Computed values

Compound, Space group, Case, experiment, Functional, Remark, Calculated band gap [eV]
2H-vanadium diselenide, -, -, -, HSE06+D3(BJ), -, 0.5
Mg2AuIn, Cmmm, -, -, WC, -, 0.0
RbCO3, "R-3c, No. 167", "-3.6% biaxial strain parallel to (11-20), zero out-of-plane strain", -, r²SCAN+SOC, -, 0.0
PdPtFeTa, "I-4m2, No. 119", -, -, HSEsol, -, 0.0
LiNa3Cs2SbAs, "Pm, No. 6", -, -, DFT-HSE06, -, 0.9
Ga3AlAsP3, Pmm2, -, -, DFT-HSE06, -, 2.1
zincblende gallium nitride, "F-43m, No. 216", "-2.4% biaxial strain parallel to (001), zero out-of-plane strain", "unstrained GaN (zincblende, F-43m): band gap = 3.3 eV (0 K, direct)", DFT-HSE06, -, 3.3
AlN, Fm-3m, "-3% biaxial strain in the (110) plane, other dimensions held", "unstrained AlN (2H, P63mc): band gap = 6.2 eV (300 K)", GW (G0W0@LDA), -, 6.0
Ir4Cu3Ge2, "P-3m1, No. 164", -, -, DFT-HSE06, -, 0.0
CSi5, "P2/m, No. 10", -, -, mTASK, -, 0.0
CuIr2Ag, "P4/mmm, No. 123", in the unit cell of RuIr2Cu, -, DFT-PBEsol, -, 0.0
Al2AgLiTe3Se, "Cm, No. 8", -, -, DFT-PBEsol, -, 1.0
GaBAsSb, "Pmm2, No. 25", -, -, r²SCAN-L, -, 0.0
AlIn3P3As, "Cm, No. 8", -, -, HISS, -, 2.0
Al2Ga2PAs3, "Fmm2, No. 42", "+1.5% biaxial strain parallel to (001), zero out-of-plane strain", -, OFR2, -, 1.3
Ge3Pb3C2, "R3m, No. 160", -, -, DFT-HSE06, -, 0.0
MnTiBa2Se6, "P-3m1, No. 164", "+2.25% biaxial strain parallel to (0001), zero out-of-plane strain", -, DFT-HSE06, not the ground state, 0.0
PbAg2SiTe4, "I-42m, No. 121", in the unit cell of Ag2CdSiTe4, -, DFT-HSE06, -, 0.7
CdCa2SeO6, "R3, No. 146", in the unit cell of Ca2CdTeO6, -, B1WC, -, 2.6
CGe2Si5, I-42m, +2.25% shear strain between [110] and [001], -, HISS, -, 1.0
ordered W0.5Mo0.5Pt, "Pmm2, No. 25", -, -, sX-LDA, -, 0.0
IrSbTe, "P213, No. 198", -, -, GW (G0W0@r²SCAN), -, 0.9
K4H4TeS3, "P1, No. 1", -, -, DFT-HSE06, -, 2.1
GaCuI4, "I-4, No. 82", -, -, DFT-HSE06, -, 2.8
Ga2ZnGeN4, "Pm, No. 6", -, "Ga2ZnGeN4 (alloy, P63mc): band gap = 3.02 eV", DFT-PBEsol, -, 0.9
Pb2CaSrTeSe3, "Pm, No. 6", -, -, DFT-HSE06, -, 2.0
Ag2BaSiS3Se, "Cm, No. 8", -, -, DFT-HSE06, -, 1.8
ordered Na2Se0.75S0.25, "Pm-3m, No. 221", -, -, HSE06@PBE, -, 3.1
In3Al2P2Sb3, R3m, -, -, DFT-HSE06, -, 0.3
MoNi2Ga, P4/mmm, -, -, DFT-HSE06, -, 0.0
tetracyanoethylene, "P21/c, No. 14", at 0.5 GPa, -, HSEsol, -, 2.9
Si3GeN4O2, P1, -, -, DD-r²SCANH, -, 7.2